## rhombohedral Ba3As (R-3m)
PET-OMat-S (machine-learned potential) results
heat of formation: -0.61 eV per atom

## AuCuSi (F-43m), (110) surface, 10.1 Å film
LDA results
remark: doubtful: it includes the strain energy of another functional's geometry
specific surface energy: 1.14 J/m^2

## triclinic As2Te3 (P-1), Bi-for-As substitution, 1 of 18 replaced
TASK results
calculated largest energy gap near the Fermi level: 0.428 eV
calculated energy gap between occupied and unoccupied states: 0.428 eV
experimental value: undoped As2Te3 (C2/m): band gap 0.43 eV

## monoclinic Ni2Pt4Fe3 (C2/m), (100)-oriented surface, thickness t = 11.8 Å
r2SCAN results
specific surface energy: 2.15 J/m^2

## La2GaN3 (C2/c)
LDA results
calculated energy gap: 1.71 eV

## trigonal AlSiCN (P3m1), vanadium-for-Si substitution, 1 of 18 replaced
HSE06 results
remark: doubtful: it includes the strain energy of another functional's geometry
substitution energy E_sub: 1.90 eV

## ZrTiSn2S8 (P2/m), Sb substituting for S (next to 2 Sn and 1 Zr), 1 in 16
rVV10 results
substitution energy E_sub: 0.79 eV

## orthorhombic Rh3V2 (Immm)
r2SCAN+SOC results
volume per atom: 13.5 Å³ per atom

## tetragonal ordered Cd0.25Zn0.75Se (P-4m2), Sb-for-Se substitution (next to 4 Zn), 1 of 16 replaced
r2SCAN results
remark: doubtful: the k-mesh, or the interpolation on it, may be too coarse
M_tot per cell: 0.333 μB
maximum spin magnetic moment on a single atom: 0.085 μB

## tetragonal AlCo2Ta2Sb (I-42d), (110)-oriented surface, thickness t = 10.2 Å
HSE06 results
calculated minimum direct band gap: 0.216 eV

## cubic MgSc2S4 (Fd-3m)
PBEsol results
volume per atom: 21.1 Å³ per atom
experimental value: volume 21.43 Å³/atom (diffraction)

## monoclinic SnGe8C (Cm)
MACE-MPA-0 (machine-learned potential) results
volume per atom: 21.8 Å³ per atom

## monoclinic K2HOBr (P21/m), (010)-oriented surface, thickness t = 4.2 Å
HSE06 results
calculated minimum direct band gap: 4.676 eV

## Sc3Pd2Zn3 (P-62m), neutral Pd interstitial, 24-atom cell, from the pure elements
vdW-DF-cx results
remark: doubtful: it includes the strain energy of another functional's geometry
formation energy: -1.54 eV

## orthorhombic AlIn6Sb7 (Imm2)
r2SCAN results
lattice parameter along the a axis: 4.599 angstrom
cell length b: 32.18 angstrom
c lattice constant: 6.492 angstrom

## tetragonal IrCr5 (P4/mmm), (110)-oriented surface, thickness t = 4.0 Å
PBEsol results
remark: doubtful
work function Φ: 4.90 eV

## ZrNiAl-type AlPdGd
r2SCAN results
calculated energy gap: 0.00 eV

## tetragonal Hf3Ge2 (P4/mbm), Co-for-Hf substitution (4-fold site), 1 of 18 replaced
PBEsol results
electronic DOS in a window of about ±0.4 eV centered on the Fermi energy: 0.636 states/eV per atom
spin polarization near EF: -4.57 %
M_tot per cell: 1.587 μB
maximum spin magnetic moment on a single atom: 1.489 μB

## Cd2Si2PAs3 (C2)
PBEsol results
θD from elastic constants: 311.5 K

## MgLaCu2 (P63/mmc), (10-10) surface, 7.9 Å film
r2SCAN results
remark: doubtful
electronic DOS in a window of about ±0.2 eV centered on the Fermi energy: 0.704 states/eV per atom

## rhombohedral Tl2O (R-3m), Hg-for-Tl substitution (site 2 of 2), 1 of 16 replaced
r2SCAN+rVV10 results
lattice parameter along the a axis: 3.528 angstrom
c lattice constant: 36.83 angstrom
average distance from the dopant site to its 3 nearest neighbors: 2.880 angstrom
change in cell volume per atom: -2.231 %

## tetragonal YSF
HSE06 results
calculated minimum direct band gap: 2.237 eV

## hcp Ni, (10-11)-oriented surface, thickness t = 7.5 Å
PBEsol results
magnetization M: 0.64 μB per atom

## CoGaSn (F-43m), Pb substituting for Ga, 1 in 8
revTPSS results
remark: doubtful: it includes the strain energy of another functional's geometry
substitution energy E_sub: 1.29 eV

## orthorhombic NiCo4 (Immm), (001)-oriented surface, thickness t = 6.1 Å
SevenNet-0 (machine-learned potential) results
specific surface energy: 2.19 J/m^2

## orthorhombic Al12Ru3Fe (Amm2)
r2SCAN results
heat of formation: -0.45 eV per atom

## Ba3CaZn4Sn4 (C2/m)
PET-OMat-S (machine-learned potential) results
volume per atom: 30.7 Å³ per atom

## galena (PbS), neutral Pb self-interstitial, 32-atom host supercell
r2SCAN results
calculated largest energy gap near the Fermi level: 0.605 eV
calculated energy gap between occupied and unoccupied states: 0.000 eV
experimental value: undoped PbS (galena, Fm-3m): band gap 0.4 eV

## orthorhombic Au2RbPSe4 (I222), (001)-oriented surface, thickness t = 13.1 Å
TM results
electron affinity χ: 3.55 eV

## tetragonal NbTa4C4 (I4/m), B-for-C substitution, 1 of 16 replaced
MACE-MPA-0 (machine-learned potential) results
substitution energy E_sub: 0.28 eV

## tetragonal Al2InYN4 (I-4), neutral vacancy on the In sublattice, 40-atom host supercell
PBEsol results
M_tot per cell: 3 μB
maximum spin magnetic moment on a single atom: 0.423 μB

## cubic Ga2Ti6C (Fm-3m), Zn-for-Ga substitution, 1 of 8 replaced
PBEsol results
electronic DOS in a window of about ±0.4 eV centered on the Fermi energy: 1.073 states/eV per atom
M_tot per cell: 8.55 μB
maximum spin magnetic moment on a single atom: 0.202 μB